DFT results

RhCuAl$_4$ (P4/mmm) / PBEsol / ΔE$_f$ -0.3 eV per atom
LiCrNBr (P-6m2), at 4 GPa / PBE+D3(BJ) / atomic volume 12 Å³/atom
VWN$_2$ (Imm2), +0.8% [001] uniaxial strain / r2SCAN+rVV10 / DOS within ~0.2 eV of E$_F$ 0.524 states/eV per atom / Fermi velocity averaged over the Fermi surface 3.861 10⁵ m/s
HfWVC$_3$ (P-3m1), at 5 GPa / MACE-MPA-0 (machine-learned potential) (remark: without LO-TO splitting) / top zone-centre optical mode 658 cm-1
PtIn$_2$ (Fm-3m) / LDA / DOS within ~0.2 eV of E$_F$ 0.369 states/eV per atom / Fermi velocity averaged over the Fermi surface 11.62 10⁵ m/s
1T-tin(IV) selenide / PBE+D3(BJ) / atomic volume 26 Å³/atom; vs experiment: volume = 25.64 Å³/atom (diffraction)
Pb2HgSe3 (Immm) / PBEsol (remark: doubtful) / DOS within ~0.2 eV of E$_F$ 0.119 states/eV per atom
monoclinic TaGaS2Se2 (Pm, no. 6) / PBE+D3(BJ) / mean Ta-site bond distance (CN = 6) 2.529 Å
ordered Mg$_{0.5}$Zn$_{0.5}$Se (P4/mmm) / PBE / min. optical phonon freq. at Γ (imag. as negative) -33.44 cm-1
lanthanum aluminum oxide (Imma), at 9 GPa / SevenNet-l3i5 (machine-learned potential) / atomic volume 11 Å³/atom; vs experiment: LaAlO3 (Pm-3m) at ambient pressure: volume = 11.08 Å³/atom (diffraction)
Ta$_2$NbW$_3$ (Cmmm) / PBEsol / ΔE$_f$ -0.1 eV per atom
GeZnTe$_2$ (R-3m) / LDA / DOS within ~0.2 eV of E$_F$ 0.307 states/eV per atom / Fermi velocity averaged over the Fermi surface 8.043 10⁵ m/s / VRH shear modulus G 29.32 GPa / polycrystalline Young's modulus (Hill) 76.11 GPa / c$_{11}$ 99.68 GPa / c$_{12}$ 41.83 GPa
niobium mononitride (P6$_3$mc) / r²SCAN / ΔE$_f$ -0.9 eV per atom; vs experiment: NbN (phase not stated): formation enthalpy = -56.2 kcal/mol, or -1.22 eV/atom (298 K)
K2NiF4-type Ca2SiO4 (I4/mmm), -1% biaxial strain in the (110) plane / r²SCAN / atomic volume 10 Å³/atom; vs experiment: unstrained Ca2SiO4 (P21/c): volume = 12.32 Å³/atom (diffraction)
HfZrTiN$_3$ (P3m1), (0001) plane strained biaxially by -1.5% / PBEsol / lattice strain Δd/d$_0$ of the (0001) planes 1.309 %
WSnS$_4$ (P3m1) / LDA / DOS within ~0.2 eV of E$_F$ 0.208 states/eV per atom
lonsdaleite (carbon), (10-10) plane strained biaxially by -3% / PBE / atomic volume 5 Å³/atom; vs experiment: unstrained C (P63/mmc): volume = 5.56 Å³/atom (diffraction)
M'-yttrium tantalate (P2/c) / r²SCAN (remark: doubtful: it includes the strain energy of another functional's geometry) / ΔE$_f$ -3.6 eV per atom; vs experiment: formation enthalpy = -2067 kJ/mol (M' monoclinic, powder, 298 K, oxide melt solution calorimetry with literature oxide enthalpies)
HfZrO4 (Cmmm), -1% biaxial strain in the (001) plane / PBEsol / min. optical phonon freq. at Γ (imag. as negative) 98.06 cm-1 / relative permittivity ε$_r$ (electronic contribution, averaged over directions) 4.951 / polarization-averaged long-wavelength refractive index 2.225
InGaN2 (P-6m2), on the lattice of InAlN2 / r²SCAN / average distance from each atom to its closest neighbor 2.054 Å / mean Ga-site bond distance (CN = 5) 2.153 Å
ordered Hf$_{0.5}$Ti$_{0.5}$O$_2$ (I-4m2) / PBE+U / atomic volume 13 Å³/atom
A15 V$_3$As, (110) plane strained biaxially by +0.5% / PET-OMat-S (machine-learned potential) / atomic volume 13 Å³/atom
Co2ScSi2 (I4/mmm) / PBE / DOS within ~0.2 eV of E$_F$ 0.530 states/eV per atom / Drude plasma energy ħω_p averaged over directions 3.865 eV / intraband plasma energy for polarisation parallel to the basal plane 3.309 eV / intraband plasma frequency ω$_p$ (E ∥ c) 4.787 eV / ρ$_{0λ}$ averaged over transport directions 14.05 10⁻¹⁶ Ω m² / bulk resistivity × MFP, basal plane 17.08 10⁻¹⁶ Ω m²
ordered ZnSe$_{0.5}$Te$_{0.5}$ (R3m) / PBEsol / bulk modulus B$_0$ 56 GPa
TiTaAl$_6$ (Cmmm), +3% biaxial strain in (001), no Poisson relaxation / PW91 / DOS within ~0.2 eV of E$_F$ 0.300 states/eV per atom
CoPd (Pm-3m) / LDA / magnetic moment 1.1 Bohr magnetons per atom; vs experiment: CoPd (phase not stated): saturation moment per atom = 1.16 μB
ordered AlSe$_{0.5}$S$_{0.5}$, freestanding sheet / r²SCAN / VBM depth below vacuum 6.2 eV
tetragonal potassium hexachlorostannate(IV) / PBE / lattice parameter a 7.182 Å / c-axis length 10.52 Å / crystal density 2.506 g/cm³ / average distance from each atom to its closest neighbor 2.662 Å; vs experiment: a = 7.058, c = 9.978 Å (diffraction); K2SnCl6 (cubic, Fm-3m): density = 2.71 g/cm³
Ti$_2$PtAu (P4/mmm) / SCAN (remark: doubtful: it includes the strain energy of another functional's geometry) / ΔE$_f$ -0.9 eV per atom
Mg$_4$SnN$_4$ (P-43m) / GW (G0W0 from PBE) / calculated band gap 1.1 eV
CuGeSb2Te5 (P3m1), -1.5% uniaxial strain along [1-100] / vdW-DF-C09 / DOS within ~0.2 eV of E$_F$ 0.447 states/eV per atom
ordered In$_{0.5}$Al$_{0.5}$Sb (Cm), +2% [001] uniaxial strain / PBEsol / longest Sb bond length in the first coordination shell 2.841 Å / mean lateral strain ε$_{lat}$ -0.609 %